{"formula": "Tl6Si2O7", "sg": "P-3", "xc": "r2SCAN", "V/N [A^3/atom]": 22}
{"formula": "TiMn₂Si", "sg": "P4/mmm, #123", "xc": "r2SCAN", "V/N [A^3/atom]": 13}
{"formula": "ZrVSbO7", "sg": "P21", "xc": "r2SCAN+rVV10", "V/N [A^3/atom]": 14}
{"formula": "SiB2", "sg": "C222", "case": "no spin", "xc": "r2SCAN", "V/N [A^3/atom]": 12}
{"formula": "Mg₅Se₃", "sg": "P-3m1, #164", "xc": "r2SCAN+rVV10", "V/N [A^3/atom]": 24}
{"formula": "PdNi₄", "sg": "Cm, #8", "xc": "r2SCAN+rVV10", "V/N [A^3/atom]": 11}
{"formula": "ZrPtO₄", "sg": "P2₁/c, #14", "xc": "r2SCAN", "V/N [A^3/atom]": 12}
{"formula": "Al₃LuO₆", "sg": "C2/c, #15", "xc": "r2SCAN", "V/N [A^3/atom]": 10}
{"formula": "CrMgCuTe₃", "sg": "C2/m, #12", "xc": "r2SCAN+rVV10", "V/N [A^3/atom]": 24}
{"formula": "anti-Ruddlesden–Popper Ba₄As₂O", "sg": "I4/mmm, #139", "xc": "r2SCAN+rVV10", "V/N [A^3/atom]": 32}
{"formula": "Mn2CrS3", "sg": "C2/c", "xc": "r2SCAN", "V/N [A^3/atom]": 17}
{"formula": "Cr5O12", "sg": "Pbcn", "xc": "r2SCAN+U", "V/N [A^3/atom]": 14}
{"formula": "MgSb4Te4", "sg": "P-3m1", "xc": "r2SCAN+rVV10", "V/N [A^3/atom]": 31}
{"formula": "SnFeNiMgSe₄", "sg": "Pma2, #28", "xc": "r2SCAN+rVV10", "V/N [A^3/atom]": 22}
{"formula": "WCuF₈", "sg": "P2₁, #4", "xc": "r2SCAN+rVV10", "V/N [A^3/atom]": 13}
{"formula": "BeCuO₂", "sg": "P4₂/mmc, #131", "xc": "r2SCAN+U+rVV10", "V/N [A^3/atom]": 9}
{"formula": "Y2Ge3N4", "sg": "P-4m2", "xc": "r2SCAN", "V/N [A^3/atom]": 15}
{"formula": "IrYLaO₅", "sg": "Pmmn, #59", "xc": "r2SCAN", "V/N [A^3/atom]": 15}
{"formula": "Ru₃O₄", "sg": "P2/m, #10", "xc": "r2SCAN", "V/N [A^3/atom]": 11}
{"formula": "GaFe₃O₆", "sg": "Ima2, #46", "xc": "r2SCAN+U", "V/N [A^3/atom]": 11}
{"formula": "GaLaBa₂S₅", "sg": "Pnma, #62", "xc": "r2SCAN", "V/N [A^3/atom]": 27}
{"formula": "Ba2AlIO6", "sg": "Fm-3m", "xc": "r2SCAN", "V/N [A^3/atom]": 13}
{"formula": "Pd₂RhNi₂", "sg": "R-3m, #166", "xc": "r2SCAN", "V/N [A^3/atom]": 13}
{"formula": "Cu₄GeO₄", "sg": "C2/m, #12", "xc": "r2SCAN", "V/N [A^3/atom]": 11}
{"formula": "Y4Sc5Zr2Rh9B16", "sg": "P6/mmm", "xc": "r2SCAN", "V/N [A^3/atom]": 13}
{"formula": "ZnSb₂", "sg": "P-3m1, #164", "xc": "r2SCAN+D4", "V/N [A^3/atom]": 30}
{"formula": "AgClF", "sg": "P4₁, #76", "xc": "r2SCAN", "V/N [A^3/atom]": 20}
{"formula": "VSe₂", "sg": "Pa-3, #205", "xc": "HSE06+D3", "V/N [A^3/atom]": 19}
{"formula": "MoMn₃N₄", "sg": "C2/m, #12", "xc": "r2SCAN", "V/N [A^3/atom]": 10}
{"formula": "SnSi₅", "sg": "P2/m, #10", "xc": "r2SCAN", "V/N [A^3/atom]": 22}
{"formula": "CuO", "sg": "P42/m", "xc": "r2SCAN", "V/N [A^3/atom]": 10, "lab value": "CuO (C2/c): volume 9.85 Å³/atom (diffraction)"}
{"formula": "GeBO₃", "sg": "C2, #5", "xc": "r2SCAN", "V/N [A^3/atom]": 16}